Calculated properties

We ran r²SCAN on Rb substituting for Sr (4-fold site) in SrHfO3 (Cmcm) (1 in 8) and found that its a-axis lattice constant is 8.170 angstrom, its cell length b is 8.259 angstrom, its c-axis length is 8.191 angstrom, its average of the 4 shortest interatomic distances from the doping site is 2.889 angstrom and its change in cell volume per atom is 1.002 %. When the (110) surface plane of K3 Nb1 O2 S2 (Fmm2) (17.2 Å slab) is calculated with HISS, the VBM depth below vacuum is 6.36 eV. We ran rMS-RPBEl on the (100) surface plane of Br1 Cs2 I3 Sn1 (Immm) (5.8 Å slab) and found that its E_vac − E_CBM is 2.76 eV. We ran HSE06 on substitutional tungsten on the scandium site in Sc1 Te2 (C2/m) (1 out of 10) and found that its substitutional energy is 4.57 eV. We ran HSE06 on a neutral vacant sulfur site (next to 3 Cd and 1 Mg) in Cd2 Mg2 S3 Te1 (R3m) (32-atom simulation cell) and found that its calculated widest band gap in the vicinity of the Fermi level is 1.265 eV and its calculated gap between the highest occupied and lowest unoccupied levels is 1.265 eV. We ran r²SCAN on the (001) surface plane of I3 Rb1 (Pnma) (14.7 Å slab) and found that its VBM depth below vacuum is 6.33 eV. We ran vdW-DF on the (001) surface plane of Au1 La1 Pd2 (Pmma) (20.5 Å slab) (remark: doubtful: it includes the strain energy of another functional's geometry) and found that its surface energy γ is 1.06 J m⁻². When the (100) surface of Ge4Si (C2/m) (11.5 Å film, hydrogen-capped) is calculated with HSE06@PBE, the calculated minimum direct energy gap is 1.790 eV. Experimentally, Si0.2Ge0.8 (hexagonal (lonsdaleite, 2H) random alloy, P63/mmc) has a band gap of 0.57 eV (nanostructure, 4 K, photoluminescence). We ran HSE06 on O8 S1 Se1 Te2 (Cm) and found that its calculated E_gap is 4.15 eV. When Nb1 O4 V1 (Pmc21) is calculated with HSE06, the magnetic moment is 0.33 Bohr magnetons per atom. We ran HSE06 on the (110) surface plane of MnP-type WP (4.2 Å slab) (remark: doubtful: it includes the strain energy of another functional's geometry) and found that its surface energy γ is 2.30 J m⁻². When H2 Hf1 Se1 (R-3m) is calculated with LDA, the directionally averaged hole effective mass (harmonic mean) is 1.244 m_0. We ran r²SCAN on the (110) surface plane of Cu1 In2 Pd3 (P4/mmm) (9.2 Å slab) and found that its mean nearest-neighbor separation is 2.673 angstrom, its slab thickness between the outermost nuclei is 7.459 angstrom and its shortest interatomic contact is 2.592 angstrom. When nadorite (PbSbO2Cl) is calculated with MS0, the cell volume per atom is 19.1 A^3/atom. As measured, it has a volume of 18.69 Å³/atom (diffraction). We ran PBEsol on Al3 Co2 Pd1 Zr3 (P-62m) and found that its min. optical phonon freq. at Γ (imag. as negative) is 125.6 cm⁻¹. When a neutral magnesium-on-tin antisite (site 3 of 4) in a sheet of Mg1 O6 Sn4 Zn1 (36-atom simulation cell) is calculated with LDA+U (remark: doubtful), the VBM depth below vacuum is 5.24 eV.